DFT results

PBEsol gives bcc indium an electronic DOS in a window of about ±0.2 eV centered on the Fermi energy of 0.454 states/eV per atom, a mean Fermi speed of 15.36 10⁵ m/s, a single-crystal elastic constant C11 of 42.20 GPa, a single-crystal elastic constant C12 of 45.03 GPa and a single-crystal elastic constant C44 of 12.06 GPa.
LDA gives CoAgCu2 (Pmm2) (+1.6% uniaxial strain along [001], other dimensions held) an electronic DOS in a window of about ±0.2 eV centered on the Fermi energy of 0.897 states/eV per atom, a mean Fermi speed of 2.902 10⁵ m/s, a spin polarization P close to the Fermi level of -60.60 % and a maximum local spin moment of 1.460 μB.
PBE predicts that Zr2PbO3 (zirconium lead oxide) (P-6m2) (under an applied pressure of 9 GPa) has an electronic DOS in a window of about ±0.2 eV centered on the Fermi energy of 0.461 states/eV per atom.
Experiment gives Nd2CuO4 (I4/mmm) an ordered moment of 1.3 μB (for Nd, 0.4 K, neutron diffraction). r²SCAN predicts that T′-Nd2CuO4 (I4/mmm) has an electronic DOS in a window of about ±0.2 eV centered on the Fermi energy of 1.264 states/eV per atom, a spin polarization P close to the Fermi level of 93.49 % and a maximum local spin moment of 2.831 μB.
PW91 predicts that NaSn2 (I4/mmm) has an electronic DOS in a window of about ±0.2 eV centered on the Fermi energy of 0.472 states/eV per atom.
PW91 gives Ni3PdGe4 (nickel palladium germanide) (Pm) (shear strain of +4.5% between the [001] and [010] directions) an electronic DOS in a window of about ±0.2 eV centered on the Fermi energy of 0.325 states/eV per atom.
LDA predicts that PtMg2 intermetallic (Fm-3m) has an electronic DOS in a window of about ±0.2 eV centered on the Fermi energy of 0.295 states/eV per atom and a mean Fermi speed of 9.580 10⁵ m/s.
SCAN gives Pb5C3Ge2 (P3m1) (under an applied pressure of 1.5 GPa) an electronic DOS in a window of about ±0.2 eV centered on the Fermi energy of 0.204 states/eV per atom.
WC gives Co5Pd3 intermetallic (C2/m) an electronic DOS in a window of about ±0.2 eV centered on the Fermi energy of 1.005 states/eV per atom, a spin polarization P close to the Fermi level of -72.76 % and a maximum local spin moment of 1.881 μB.
r²SCAN gives KTiO3 (P4mm) an electronic DOS in a window of about ±0.2 eV centered on the Fermi energy of 0.499 states/eV per atom.
RPBE gives Ag3Cu3Pb2 intermetallic (Pmm2) (constrained to the Ag3Cu3Sn2 lattice) an electronic DOS in a window of about ±0.2 eV centered on the Fermi energy of 0.246 states/eV per atom.
PBE gives β-tin silicon (I41/amd) an electronic DOS in a window of about ±0.2 eV centered on the Fermi energy of 0.356 states/eV per atom and a mean Fermi speed of 12.57 10⁵ m/s.
GFN1-xTB (tight binding) predicts that ZrWSSe3 (P3m1) has an electronic DOS in a window of about ±0.2 eV centered on the Fermi energy of 0.193 states/eV per atom, an arithmetic mean of the Voigt and Reuss shear moduli of 21.07 GPa, an isotropic Young's modulus in the Voigt–Reuss–Hill (VRH) scheme of 55.53 GPa, a single-crystal elastic constant C11 of 130.5 GPa, a single-crystal elastic constant C12 of 46.92 GPa and a single-crystal elastic constant C13 of 15.89 GPa.
PBEsol gives B2 nickel monoaluminide (Pm-3m) ((110)-plane biaxial strain: -0.8%) an electronic DOS in a window of about ±0.2 eV centered on the Fermi energy of 0.406 states/eV per atom, a mean Fermi speed of 7.436 10⁵ m/s, an energy relative to the unstrained structure of 1.694 meV/atom and an average in-plane normal stress (+ tensile, − compressive) of -2.819 GPa.
WC predicts that MoTaS2Se2 (P3m1) has an electronic DOS in a window of about ±0.2 eV centered on the Fermi energy of 0.431 states/eV per atom.
RPBE predicts that NaZnSb (P4/nmm) has an electronic DOS in a window of about ±0.2 eV centered on the Fermi energy of 0.084 states/eV per atom.
RPBE predicts that CoCuAl2 intermetallic (Cmme) (ε_biax = +3% in the (001) plane, all other strains zero) has an electronic DOS in a window of about ±0.2 eV centered on the Fermi energy of 0.138 states/eV per atom.
LDA gives In4S3Te3 (C2/m) an electronic DOS in a window of about ±0.2 eV centered on the Fermi energy of 0.159 states/eV per atom.
RPBE predicts that Cr2CoGa intermetallic (Fm-3m) (under an applied pressure of 3 GPa) has an electronic DOS in a window of about ±0.2 eV centered on the Fermi energy of 1.157 states/eV per atom, a mean Fermi speed of 1.801 10⁵ m/s, a spin polarization P close to the Fermi level of 63.97 % and a maximum local spin moment of 2.319 μB.
revPBE predicts that Ru2FeV intermetallic (Fm-3m) has an electronic DOS in a window of about ±0.2 eV centered on the Fermi energy of 0.798 states/eV per atom, a mean Fermi speed of 3.110 10⁵ m/s, a spin polarization P close to the Fermi level of -5.78 % and a maximum local spin moment of 3.046 μB.
PBEsol gives FeCo3 intermetallic (P4/mmm) ((001)-plane biaxial strain: -1%) an electronic DOS in a window of about ±0.2 eV centered on the Fermi energy of 1.069 states/eV per atom, a mean Fermi speed of 3.232 10⁵ m/s, a spin polarization P close to the Fermi level of -58.11 %, a maximum local spin moment of 2.399 μB, an energy relative to the unstrained structure of 1.987 meV/atom and an average in-plane normal stress (+ tensile, − compressive) of -3.001 GPa.
PBE+D3(BJ) predicts that LiO8 (lithium oxide) (C2/m) ((001)-plane biaxial strain: +1%) has an electronic DOS in a window of about ±0.2 eV centered on the Fermi energy of 0.383 states/eV per atom, an energy relative to the unstrained structure of 0.207 meV/atom and an average in-plane normal stress (+ tensile, − compressive) of 0.843 GPa.
r²SCAN predicts that ZrNbC2 (zirconium niobium carbide) (P4/mmm) has an electronic DOS in a window of about ±0.2 eV centered on the Fermi energy of 0.298 states/eV per atom and a mean Fermi speed of 7.126 10⁵ m/s.
PBE predicts that TiSiN (I41md) (ε_biax = +1.6% in the (001) plane, all other strains zero) has an electronic DOS in a window of about ±0.2 eV centered on the Fermi energy of 0.553 states/eV per atom, a spin polarization P close to the Fermi level of 14.46 %, a maximum local spin moment of 0.509 μB, an energy relative to the unstrained structure of 5.373 meV/atom and an average in-plane normal stress (+ tensile, − compressive) of 5.017 GPa.
r²SCAN predicts that TaNbV2N4 (Pmm2) (remark: doubtful) has an electronic DOS in a window of about ±0.2 eV centered on the Fermi energy of 0.088 states/eV per atom.
optB88-vdW predicts that Zr2TiPtSi4 (zirconium titanium platinum silicide) (Pm) (remark: doubtful: the average over energy may be far from the value at the Fermi level itself, and can even change the other way) has an electronic DOS in a window of about ±0.2 eV centered on the Fermi energy of 0.459 states/eV per atom.
PBEsol predicts that ZrW2MoN4 (zirconium tungsten molybdenum nitride) (P2/m) (ε = +1.6% along [100], all other strain components zero) (remark: doubtful: the k-mesh, or the interpolation on it, may be too coarse) has an electronic DOS in a window of about ±0.2 eV centered on the Fermi energy of 0.423 states/eV per atom.
PBE predicts that a sheet of Y3Se4 has an electronic DOS in a window of about ±0.2 eV centered on the Fermi energy of 0.265 states/eV per atom.
LDA predicts that PdTe2 (P-3m1) has an electronic DOS in a window of about ±0.2 eV centered on the Fermi energy of 0.510 states/eV per atom.
r²SCAN predicts that InAlTe3 (indium aluminum telluride) (P63/mmc) (remark: doubtful) has an electronic DOS in a window of about ±0.2 eV centered on the Fermi energy of 0.058 states/eV per atom.
LDA gives Pb2CGe (P-4m2) (shear strain of +0.75% between the [001] and [100] directions) an electronic DOS in a window of about ±0.2 eV centered on the Fermi energy of 0.305 states/eV per atom, an energy relative to the unstrained structure of 0.110 meV/atom and a shear stress τ of 0.191 GPa.
r²SCAN gives RuRhAgAl (F-43m) an electronic DOS in a window of about ±0.2 eV centered on the Fermi energy of 1.104 states/eV per atom and a mean Fermi speed of 3.111 10⁵ m/s.